1. Cs2Cd2SSe2 [C2/m]: HSE theoretical lowest direct bandgap 2.313 eV
2. cesium beryllium arsenide Cs4BeAs2 [R-3m]: GGA-PBEsol volume per atom 41 Å³ per atom
3. Mg2Ir3Sb [P-3m1]: PET-MAD-S 1.6 (machine-learned potential) (remark: without LO-TO splitting) highest-frequency Γ mode without LO–TO splitting 325 cm⁻¹
4. SrSnSO6 [P312]: SevenNet-l3i5+D3(BJ) (machine-learned potential) G_VRH 47.40 GPa, polycrystalline Young's modulus (Hill) 124.1 GPa, elastic constant C11 232.0 GPa, elastic constant C12 119.2 GPa, elastic constant C13 55.23 GPa, elastic constant C33 125.4 GPa
5. barium dititanate [Pmmn]: GGA-PBEsol (remark: doubtful) CBM effective mass 1.38 mₑ
6. ordered Al0.5In0.5P0.25As0.25Sb0.5 [Fmm2], +2% uniaxial strain along [100], other dimensions held: HSE lowest zone-centre optic mode frequency (negative when imaginary) 65.79 cm⁻¹
7. Ti-Pt compound Ti3Pt4 [I4/mmm]: HSE theoretical bandgap 0.0 eV
8. α-titanium, -1.2% biaxial strain in the (10-10) plane: HISS lowest zone-centre optic mode frequency (negative when imaginary) -28.24 cm⁻¹
9. ordered Cd0.5Zn1.5SnO4 [R-3m]: GGA-PBEsol (remark: without LO-TO splitting) highest-frequency Γ mode without LO–TO splitting 662 cm⁻¹
10. indium [I4/mmm], +2% uniaxial strain along [001]: PBEsol+D3(BJ) volume per atom 24 Å³ per atom; vs lab value: unstrained In (I4/mmm): volume = 25.49 Å³/atom (diffraction)
11. Hf-Zr-Mo-Ni compound HfZrMoNi [P4mm]: DFT-LDA N(E) within ~0.2 eV of EF 0.892 states/eV per atom, average vF 3.353 10⁵ m/s
12. NaKInGaF6 [F-43m], +1.5% shear strain between [001] and [110]: HSE (remark: without LO-TO splitting) highest-frequency Γ mode without LO–TO splitting 530 cm⁻¹
13. Sr-Ba-Cd compound Sr2BaCd [P4mm]: GGA-PBEsol (remark: without LO-TO splitting) highest-frequency Γ mode without LO–TO splitting 100 cm⁻¹
14. Ag4I3Br [I-42m]: DFT-LDA hole effective mass (harmonic mean over directions) 0.382 mₑ
15. Sr2CaBN3 [P4/mmm]: r²SCAN (remark: without LO-TO splitting) highest-frequency Γ mode without LO–TO splitting 1709 cm⁻¹
16. Ti-Ni compound Ti5Ni3 [P4/mmm]: r²SCAN ΔHf -0.3 eV/atom
17. Zr2Al [I4/mcm], on the lattice of Zr2Si: HISS lowest zone-centre optic mode frequency (negative when imaginary) 136.0 cm⁻¹
18. PbCd3Se3Te [Pmm2], -3% biaxial strain in the (010) plane: r²SCAN theoretical lowest direct bandgap 1.743 eV
19. silver tin chloride AgSnCl3 [P1]: SevenNet-l3i5+D3(BJ) (machine-learned potential) volume per atom 30 Å³ per atom
20. thallium indium sulfide TlInS [Cmcm]: MVS N(E) within ~0.2 eV of EF 0.163 states/eV per atom
21. Al-Zn compound AlZn3 [R-3m], +3% biaxial strain in the (0001) plane: MS2 (remark: doubtful) average vF 14.27 10⁵ m/s
22. Nb-Pd-Zn compound NbPdZn2 [P4/mmm]: GGA-PBEsol (remark: doubtful: it relaxed to a cell whose proportions differ from the given one's by over 8%) lowest zone-centre optic mode frequency (negative when imaginary) 115.3 cm⁻¹, ρph(300 K) in the ab plane 11.27 uOhm cm, ρc (phonon-limited, 300 K) 22.34 uOhm cm, electron-phonon coupling parameter 0.303, mean free path le of conduction electrons at 300 K 10.38 nm
23. SrZrP2O8 [C2/m]: HSE (remark: without LO-TO splitting) highest-frequency Γ mode without LO–TO splitting 1225 cm⁻¹
24. titanium chromium nitride Ti2CrN [R-3m], on the lattice of Zr2CrN: r²SCAN ⟨dNN⟩ 2.421 Å, average nearest-neighbor distance at the 3-coordinate Ti site 2.153 Å
25. rubidium silver rhodium hydride Rb2AgRhH6 [P-3m1], -4.5% biaxial strain in the (0001) plane: r²SCAN ε(0) 7
26. In4N2PAs [I-4]: r2SCANh volume per atom 20 Å³ per atom
27. PNO2F6 [Cmmm], at 1.5 GPa: SevenNet-0+D3(BJ) (machine-learned potential) volume per atom 12 Å³ per atom
28. Si2S3O [C2]: r²SCAN highest Γ-point phonon frequency of the simulation cell 964.8 cm⁻¹, mixing energy relative to SiS2 and SiO2 in the I-42d structure 72.60 meV atom⁻¹
29. CaZnO2 [Cmcm]: SevenNet-l3i5+D3(BJ) (machine-learned potential) volume per atom 12 Å³ per atom
30. Ag2MnSiS3Se [Cm]: PBEsol+SOC maximum spin magnetic moment on a single atom 4.252 μ_B, largest orbital moment magnitude on any atom 0.004 μ_B
31. Ir4P4Te3S [R3], +1.5% biaxial strain in the (0001) plane: r²SCAN theoretical bandgap 1.2 eV
32. ordered Sn0.6Si0.4 [Imm2], +1% uniaxial strain along [010], other dimensions held: SevenNet-l3i5 (machine-learned potential) (remark: without LO-TO splitting) highest-frequency Γ mode without LO–TO splitting 400 cm⁻¹